First-principles data

compound, space group, case, measured, theory, remark, result
Co2Ag2AlAs, "P3m1, no. 156", -, -, PBE, -, density of states within about 0.2 eV of the Fermi level 0.737 states/eV per atom; spin polarisation near the Fermi level -12.48 %
D019 Fe3Sn, P63/mmc, spins ferromagnetic, "Fe3Sn (P63/mmc): ordered moment 2.27 μB (single crystal, for Fe, 2 K, SQUID saturation magnetisation per Fe)", LAK, -, density of states within about 0.2 eV of the Fermi level 0.452 states/eV per atom; spin polarisation near the Fermi level -32.99 %; largest spin moment on one atom 2.830 μB
germanium(II) selenide (GeSe), "P63/mmc, no. 194", -, -, rev-vdW-DF2, -, density of states within about 0.2 eV of the Fermi level 0.144 states/eV per atom; shear modulus (Hill average) 30.39 GPa; Young's modulus (Hill average) 77.04 GPa; Poisson's ratio (Hill average) 0.268; longitudinal speed of sound in a polycrystal 4.178 km/s; transverse speed of sound in a polycrystal 2.354 km/s
Sr2RuNbO6, "I4/m, no. 87", biaxially strained by +0.75% in the (001) plane, -, PBE, -, density of states within about 0.2 eV of the Fermi level 0.355 states/eV per atom; spin polarisation near the Fermi level -60.68 %; largest spin moment on one atom 0.623 μB
Cu3Ni3In2Sb2, "Pmm2, no. 25", -, -, LDA, -, density of states within about 0.2 eV of the Fermi level 0.374 states/eV per atom
TiCu, "R-3m, no. 166", -, -, PBEsol, -, density of states within about 0.2 eV of the Fermi level 1.088 states/eV per atom; mean Fermi velocity 3.459 10⁵ m/s
NbMoSe4, -, "isolated sheet, isotropic in-plane strain of -0.8%", -, LDA (VWN), -, density of states within about 0.2 eV of the Fermi level 0.710 states/eV per atom
VRuSi, "F-43m, no. 216", fixed VNiSi cell, -, PW91, -, density of states within about 0.2 eV of the Fermi level 1.290 states/eV per atom; mean Fermi velocity 2.660 10⁵ m/s
hcp elemental magnesium, "P63/mmc, no. 194", at 2 gigapascals, "Mg (hcp, P63/mmc) at ambient pressure: melting point 650 °C", r2SCAN, -, density of states within about 0.2 eV of the Fermi level 0.372 states/eV per atom; melting point 1184 K
TaWO4, "Cmmm, no. 65", biaxially strained by +2% in the (001) plane, -, WC, -, density of states within about 0.2 eV of the Fermi level 0.431 states/eV per atom
Cu3Sn2Sb2, Cm, -, -, AM05, -, density of states within about 0.2 eV of the Fermi level 0.372 states/eV per atom
fct iron platinum, -, -, "ordered moment 2.8 μB (for Fe, by neutron diffraction, on a bulk sample)", LDA, -, density of states within about 0.2 eV of the Fermi level 0.694 states/eV per atom; mean Fermi velocity 4.896 10⁵ m/s; spin polarisation near the Fermi level -41.61 %; largest spin moment on one atom 2.890 μB
HfNbSe2Te2, -, sheet, -, PBEsol, -, density of states within about 0.2 eV of the Fermi level 0.511 states/eV per atom
LiMnSb2, "P4/nmm, no. 129", fixed MgMnSb2 cell, -, AM05, doubtful, density of states within about 0.2 eV of the Fermi level 0.613 states/eV per atom
MnRh3B2C2, "P-6m2, no. 187", "ε_[0001] = -1.2%, uniaxial", -, LDA, -, "density of states within about 0.2 eV of the Fermi level 0.292 states/eV per atom; energy relative to the unstrained cell 0.517 meV/atom; uniaxial stress, positive in tension -1.280 GPa"
LiRhZn2, "Fm-3m, no. 225", -, -, PBEsol, -, density of states within about 0.2 eV of the Fermi level 0.311 states/eV per atom; mean Fermi velocity 8.687 10⁵ m/s; shear modulus (Hill average) 40.14 GPa; Young's modulus (Hill average) 108.2 GPa; elastic constant C11 135.2 GPa; elastic constant C12 110.8 GPa
FeSi-type chromium monosilicide, -, "ε_[111] = +0.5%, uniaxial", -, PBE, -, density of states within about 0.2 eV of the Fermi level 1.039 states/eV per atom
cubic SrNbO3, -, -, -, r2SCAN, doubtful, density of states within about 0.2 eV of the Fermi level 0.237 states/eV per atom
WMo2, "Fmmm, no. 69", "ε_[001] = -2%, uniaxial", -, r2SCAN, -, density of states within about 0.2 eV of the Fermi level 0.485 states/eV per atom; mean Fermi velocity 8.177 10⁵ m/s
RuCoSi4, "P4/mmm, no. 123", -, -, r2SCAN, -, density of states within about 0.2 eV of the Fermi level 0.357 states/eV per atom
LaPd2Ge2, I4/mmm, -, -, r2SCAN, -, density of states within about 0.2 eV of the Fermi level 0.507 states/eV per atom
ordered Ta0.5Nb0.5N, "P-6m2, no. 187", biaxially strained by -1.2% in the (0001) plane, -, r2SCAN, -, density of states within about 0.2 eV of the Fermi level 0.044 states/eV per atom
WMo3, P2/m, +1.5% biaxial strain in the (001) plane, -, PBEsol, -, "density of states within about 0.2 eV of the Fermi level 0.588 states/eV per atom; energy relative to the unstrained cell 9.791 meV/atom; mean in-plane stress, positive in tension 6.878 GPa"
Ti3Cu, Pm-3n, on the lattice of Ti3Au, -, PBEsol, "doubtful: the average over energy may be far from the value at the Fermi level itself, and can even change the other way", density of states within about 0.2 eV of the Fermi level 1.349 states/eV per atom
WC-type niobium(III) nitride, -, "(10-10) biaxial strain, ε_∥ = -2.4%, ε_⊥ = 0", -, PBE, -, "density of states within about 0.2 eV of the Fermi level 0.120 states/eV per atom; energy relative to the unstrained cell 33.97 meV/atom; mean in-plane stress, positive in tension -21.58 GPa"
TaWMoN3, R3, +0.75% biaxial strain in the (0001) plane, -, optB88-vdW, -, "density of states within about 0.2 eV of the Fermi level 0.521 states/eV per atom; energy relative to the unstrained cell 2.315 meV/atom; mean in-plane stress, positive in tension 4.804 GPa"
rock-salt TiN, Fm-3m, -1% biaxial strain in the (110) plane, -, PBEsol, -, "density of states within about 0.2 eV of the Fermi level 0.396 states/eV per atom; mean Fermi velocity 7.397 10⁵ m/s; energy relative to the unstrained cell 3.611 meV/atom; mean in-plane stress, positive in tension -6.418 GPa"
Fe2RhNi, "P4/mmm, no. 123", "ε_[001] = +1.5%, uniaxial", -, WC, -, density of states within about 0.2 eV of the Fermi level 1.077 states/eV per atom; spin polarisation near the Fermi level -73.66 %; largest spin moment on one atom 3.183 μB
VSiC2, "P3m1, no. 156", -, -, LDA, -, density of states within about 0.2 eV of the Fermi level 0.435 states/eV per atom
ordered W0.5Mo0.5, "Cmmm, no. 65", biaxially strained by -2.4% in the (001) plane, -, RPBE, -, "density of states within about 0.2 eV of the Fermi level 0.559 states/eV per atom; energy relative to the unstrained cell 29.30 meV/atom; mean in-plane stress, positive in tension -12.28 GPa"
Ti2Mo2CN, "I-4m2, no. 119", at 12 gigapascals, -, MS2, -, density of states within about 0.2 eV of the Fermi level 0.759 states/eV per atom
TiNbNi4Al2, "P4/mmm, no. 123", -, -, AM05, -, density of states within about 0.2 eV of the Fermi level 0.836 states/eV per atom